Computed values

According to GGA-PBEsol, NbLiO3 (#9) (at p = 12 GPa) has a calculated smallest direct gap of 3.687 eV. Experimentally, NbLiO3 (R3c) at ambient pressure has a smallest direct gap of 4.3 eV (single crystal, 298 K, direct transition). According to GGA-PBEsol, an atomically thin sheet of Sn3HfSe6S2 (+1.5% equibiaxial in-plane strain) (remark: doubtful: the gap is so narrow that the bands may be inverted) has an average electron effective mass of 0.33 m₀. At the GGA-PBE level, chalcopyrite AlCuS2 (#122) shows a crystallographic density Dx of 3.419 g/cm³, a mean distance to the closest neighbouring atom of 2.291 angstrom, a unit-cell edge length a of 5.336 angstrom, a unit cell dimension c of 10.55 angstrom and an average Al-site bond length (4 nearest neighbors) of 2.280 angstrom. When AlCuS2 (I-42d) is measured, the density is 3.47 g/cm³ (chalcopyrite) and a = 5.323 Å. At the GGA-PBE level, Pd3LaSe4 (#223) (under biaxial strain of -1.5% in the (110) plane) shows a ΔE vs. the undeformed cell of 3.525 meV/atom and an average in-plane stress (σxx + σyy)/2 (tensile > 0) of -1.542 GPa. At the GGA-PBEsol level, PtKRbI6 (#216) (+1.5% [111] uniaxial strain, lateral dimensions fixed) (remark: doubtful: the gap is so narrow that the bands may be inverted) shows an average electron effective mass of 0.29 m₀. According to GGA-PBEsol, NaCl-type LaN has a bulk modulus B0 of 130 GPa. In experiments on LaN (Fm-3m), the bulk modulus is 135.5 GPa (powder, high-pressure XRD). According to GGA-PBEsol, Ga2InSc2Y2N7 (#44) ((010) biaxial strain, ε∥ = +2%, ε⊥ = 0) has a reciprocal of the direction-averaged inverse hole effective mass of 0.426 m₀, a ΔE vs. the undeformed cell of 13.11 meV/atom and an average in-plane stress (σxx + σyy)/2 (tensile > 0) of 8.363 GPa. At the LDA level, Al4PAs3 (#8) shows a cell volume per atom of 21.9 A^3/atom. At the GGA-PBEsol level, NiCoFe2B4 (#6) (shear strain of +5.4% between the [001] and [010] directions) shows an average DOS within approximately ±0.4 eV of the Fermi level of 0.572 states/eV per atom, a spin polarization P close to the Fermi level of -33.52 %, a maximum site-projected spin moment of 0.784 μ_B, a ΔE vs. the undeformed cell of 14.54 meV/atom and a shear stress τ of 11.25 GPa. According to PBEsol+U, MoBaP2O8 (#12) (remark: doubtful) has an average DOS within approximately ±0.4 eV of the Fermi level of 0.191 states/eV per atom and a spin polarization P close to the Fermi level of 100 %. According to GGA-PBEsol, MoFeNi2 (Pmmm) has a cell volume per atom of 11.7 A^3/atom. At the GGA-PBE level, Cr2Tl (I4/mmm) (-1.5% biaxial strain in the (001) plane) shows a calculated bandgap of 0.00 eV. At the r²SCAN level, AlInYN3 (#44) shows a reciprocal of the direction-averaged inverse hole effective mass of 0.510 m₀. At the GGA-PBE level, Ga3ScB4O12 (#155) (at the lattice parameters of YGa3B4O12) shows a calculated bandgap of 3.50 eV. At the r²SCAN level, VTa2MoO8 (#8) (under biaxial strain of -1% in the (001) plane) shows a maximum site-projected spin moment of 1.632 μ_B. According to LDA, SnTiS4 (#164) ((0001) biaxial strain, ε∥ = +1.6%, ε⊥ = 0) has a softest optical mode frequency at q = 0 (negative if unstable) of 32.22 cm-1. According to LDA, MoCrSe6 (Fm-3m) (on the lattice of MoCrS6) has a calculated bandgap of 0.00 eV. According to LDA, HgMn2S3 (#44) (without spin polarization) (remark: doubtful: it includes the strain energy of another functional's geometry) has an energy relative to the FM-initialized state of -341.6 meV per Mn atom. At the PBE+U level, VO (#166) (+1% [0001] uniaxial strain, lateral dimensions fixed) shows a maximum site-projected spin moment of 2.519 μ_B, a ΔE vs. the undeformed cell of 0.578 meV/atom and a stress along the uniaxial loading direction (positive for tension) of 2.105 GPa. According to revPBE+D3(BJ), PbSrO2 (#28) has a cell volume per atom of 17.9 A^3/atom. At the rigid-ion Morse (force field) level, cubic TiBaO3 ((001) biaxial strain, ε∥ = +2%, ε⊥ = 0) (remark: without LO-TO splitting) shows a highest phonon wavenumber at q = 0 (without LO–TO splitting) of 617 cm-1. In the lab, unstrained TiBaO3 (tetragonal perovskite, P4mm) shows a highest zone-centre phonon of 520 cm⁻¹ (powder, 300 K, Raman spectroscopy). According to LDA, Ni3Li2F8 (#166) (remark: doubtful: it includes the strain energy of another functional's geometry) has a formation energy per atom of -2.09 eV atom⁻¹. According to BLYP, Sb2IrCoO6 (#99) has a net spin moment of 0.28 μ_B/atom. According to GGA-PBE, NbTaLi2O6 (#148) (under biaxial strain of -1% in the (0001) plane) (remark: doubtful: it includes the strain energy of another functional's geometry) has a ΔE vs. the undeformed cell of 5.965 meV/atom.